First-principles data

r²SCAN run on tetragonal Cu2Pd9Mg (P4/mmm, no. 123), neutral copper vacancy defect, 48-atom simulation cell finished: density of electronic states g(E) within roughly 0.4 eV on either side of the Fermi level = 0.863 states/eV per atom
PBEsol run on rhombohedral Al4Rh3 (R-3m, no. 166), (0001) slab, 20.2 Å slab finished: surface energy = 1.64 J/m^2
HISS run on monoclinic Tl3ClBr2 (C2/m, no. 12) finished: computed widest gap in the density of states around EF = 3.166 eV, computed energy gap between occupied and unoccupied states = 3.166 eV
HSE12s run on HfZrIr4 (F-43m) finished: computed Eg = 0.00 eV
r²SCAN run on CaMg14Hf (P-6m2), neutral Mg vacancy (next to 2 Hf and 10 Mg), 32-atom cell finished: density of electronic states g(E) within roughly 0.4 eV on either side of the Fermi level = 0.537 states/eV per atom
HISS+SOC run on monoclinic ordered PbS0.75Se0.25 (P21/m, no. 11), (010) slab, 6.3 Å slab finished: computed Eg = 1.14 eV
rigid-ion Morse (force field) run on SrO (P63/mmc) finished: volume = 21.0 Å3/atom; vs experimental value: SrO (Fm-3m): volume 14.99 Å³/atom (diffraction)
r²SCAN+D3(BJ)-ATM run on rhombohedral Y3MgSr3S8 (R-3m, no. 166), neutral strontium vacancy defect, 30-atom supercell, elemental reference states (remark: doubtful: it includes the strain energy of another functional's geometry) finished: E_form = 2.61 eV
BEEF-vdW run on orthorhombic ordered Mg0.2Zn0.8S0.8Se0.2 (Imm2, no. 44), (100) slab, 3.9 Å slab finished: E_vac − E_CBM = 3.59 eV
r²SCAN run on monoclinic Si2C (disilicon carbide) (P2/m, no. 10) finished: volume = 12.8 Å3/atom
TM run on rhombohedral Pd3S2 (R32, no. 155) finished: density of electronic states g(E) within roughly 0.2 eV on either side of the Fermi level = 0.372 states/eV per atom
r²SCAN run on cubic WV4Zr (F-43m, no. 216), neutral vanadium vacancy defect, 24-atom simulation cell (remark: doubtful: the result may have an error that comes from the set-up or the analysis) finished: mean radial displacement of the defect's first coordination shell (positive outward) = -0.122 Å
SG4 run on orthorhombic GeSi13 (Imm2, no. 44), neutral silicon vacancy defect (site 5 of 7), 70-atom supercell, Ge-rich conditions (remark: doubtful: it includes the strain energy of another functional's geometry) finished: E_form = 3.33 eV
r²SCAN-L run on 2H-WTe2 (P63/mmc), Pt substituting for W, 1 in 8 (remark: doubtful: it includes the strain energy of another functional's geometry) finished: energy of substitution = 1.11 eV
PBEsol run on scheelite-type lithium scandium tetrafluoride, (001) slab, 5.0 Å slab finished: E_vac − E_CBM = 2.33 eV
LDA run on cubic ordered V6MoSi0.5Ge0.5 (Fm-3, no. 202) (remark: doubtful: it includes the strain energy of another functional's geometry) finished: E_mix (ref. V6MoSi and V6MoGe, both Pm-3) = -0.473 meV per atom